{"formula": "ordered InP₀.₅As₀.₂₅Sb₀.₂₅", "sg": "R3m, rhombohedral", "case": "-0.8% biaxial strain in the (0001) plane", "xc": "LAK", "volume [Å^3/atom]": 29.7}
{"formula": "Sn₇C", "sg": "P4̄3m, cubic", "xc": "PET-OMat-S (machine-learned potential)", "volume [Å^3/atom]": 30.9}
{"formula": "BiSbSeTe₂", "sg": "R3m, rhombohedral", "xc": "PBE+D3(BJ)", "volume [Å^3/atom]": 30.7}
{"formula": "Li2AgAl3O6", "sg": "C2/m", "case": "-0.8% biaxial strain in the (001) plane", "xc": "PBE", "volume [Å^3/atom]": 9.4}
{"formula": "WHfS₂Te₂", "sg": "P6̄m2, hexagonal", "case": "-1% biaxial strain in the (0001) plane", "xc": "rev-vdW-DF2", "volume [Å^3/atom]": 23.1}
{"formula": "Pt₂PdNiSi₄", "sg": "Pm, monoclinic", "case": "-1% biaxial strain in the (100) plane", "xc": "PBEsol", "volume [Å^3/atom]": 13.9}
{"formula": "ordered TiW₀.₅Mo₀.₅C₂", "sg": "C2/m, monoclinic", "case": "+1% biaxial strain in the (001) plane", "xc": "PET-MAD-S 1.6 (machine-learned potential)", "volume [Å^3/atom]": 10.3}
{"formula": "ordered Ga₀.₅Al₀.₅As", "sg": "P3m1, trigonal", "xc": "GFN1-xTB (tight binding)", "volume [Å^3/atom]": 22.8}
{"formula": "AlB₃N₄", "sg": "Imm2, orthorhombic", "xc": "GFN1-xTB (tight binding)", "remark": "doubtful: it relaxed to a cell whose proportions differ from the given one's by over 8%", "volume [Å^3/atom]": 11.5}
{"formula": "CsCl-type indium(II) telluride", "lab value": "InTe (Fm-3m): volume 29.22 Å³/atom (diffraction)", "xc": "LDA", "volume [Å^3/atom]": 27.2}
{"formula": "CsCl-type CuZr", "case": "-0.5% uniaxial strain along [110]", "xc": "EAM (force field)", "volume [Å^3/atom]": 16.7}
{"formula": "Cd3ZnS4", "sg": "P-43m", "case": "+0.5% biaxial strain in the (001) plane", "xc": "PET-OMat-S (machine-learned potential)", "volume [Å^3/atom]": 24.6}
{"formula": "Ga5AlAs6", "sg": "P3m1", "case": "+1.2% biaxial strain in the (0001) plane", "xc": "GFN1-xTB (tight binding)", "volume [Å^3/atom]": 24.1}
{"formula": "Cu₂HgSiTe₄", "sg": "Ama2, orthorhombic", "xc": "PBEsol", "volume [Å^3/atom]": 27.5}
{"formula": "GaBP₂", "sg": "R3m, rhombohedral", "case": "-0.5% uniaxial strain along [0001]", "xc": "PBE", "volume [Å^3/atom]": 16.0}
{"formula": "SiTeO₄", "sg": "Cmmm, orthorhombic", "case": "at 10 GPa", "xc": "PBE", "volume [Å^3/atom]": 10.7}
{"formula": "zirconium dialuminide (ZrAl₂)", "sg": "Fd3̄m, cubic", "xc": "LDA", "volume [Å^3/atom]": 16.9}
{"formula": "CuSb₂GaS₅", "sg": "P3m1, trigonal", "xc": "PBE+D3(BJ)", "volume [Å^3/atom]": 19.8}
{"formula": "silicon(IV) oxide (SiO₂)", "sg": "P6₄22, hexagonal", "case": "+4.5% biaxial strain in the (0001) plane", "lab value": "unstrained SiO2 (P6222): volume 13.23 Å³/atom (diffraction)", "xc": "rigid-ion Morse (force field)", "volume [Å^3/atom]": 14.3}
{"formula": "KRu2S6", "sg": "Fd-3m", "xc": "PBE", "volume [Å^3/atom]": 23.1}
{"formula": "ordered Cd₀.₂₅Hg₀.₂₅Zn₀.₅S", "sg": "P3m1, trigonal", "case": "-2% biaxial strain in the (0001) plane", "xc": "Stillinger-Weber (force field)", "volume [Å^3/atom]": 21.7}
{"formula": "AgCu₅Al₂", "sg": "Amm2, orthorhombic", "xc": "PBE", "volume [Å^3/atom]": 13.4}
{"formula": "cubic SrTiO3", "sg": "Pm-3m", "case": "+2.4% biaxial strain in the (110) plane", "lab value": "unstrained SrTiO3 (Pm-3m): volume 11.91 Å³/atom (diffraction)", "xc": "PET-OMAD-S (machine-learned potential)", "volume [Å^3/atom]": 12.2}
{"formula": "AgCuZn₂", "sg": "P4/mmm, tetragonal", "case": "+3% uniaxial strain along [110]", "xc": "MACE-MPA-0 (machine-learned potential)", "volume [Å^3/atom]": 14.6}
{"formula": "Pb₃Sn₂TiO₉", "sg": "Pm, monoclinic", "xc": "PBEsol", "volume [Å^3/atom]": 13.4}
{"formula": "alpha-WB", "sg": "I41/amd", "case": "+0.8% biaxial strain in the (001) plane", "lab value": "unstrained WB (I41/amd): volume 10.27 Å³/atom (diffraction)", "xc": "PBEsol", "volume [Å^3/atom]": 10.4}
{"formula": "PdPtSi₂", "sg": "P2₁/m, monoclinic", "xc": "PET-OMat-S (machine-learned potential)", "volume [Å^3/atom]": 15.2}
{"formula": "ordered Sn₀.₂₅Si₀.₇₅", "sg": "P3̄m1, trigonal", "case": "-1.5% biaxial strain in the (10-10) plane", "xc": "RPBE", "volume [Å^3/atom]": 24.0}
{"formula": "Ga2Al2SbAs3", "sg": "Fmm2", "case": "at 2 GPa", "xc": "GFN1-xTB (tight binding)", "volume [Å^3/atom]": 23.1}
{"formula": "YAlTaNbO₈", "sg": "P2, monoclinic", "case": "-1% uniaxial strain along [010]", "xc": "SevenNet-0 (machine-learned potential)", "volume [Å^3/atom]": 11.9}
{"formula": "CeRu₂Si₂", "sg": "I4/mmm, tetragonal", "lab value": "volume 17.15 Å³/atom (diffraction)", "xc": "r2SCAN", "volume [Å^3/atom]": 16.9}
{"formula": "PdNi₃", "sg": "R3̄m, rhombohedral", "case": "spins alternating (11-20) planes", "xc": "PBE", "volume [Å^3/atom]": 12.1}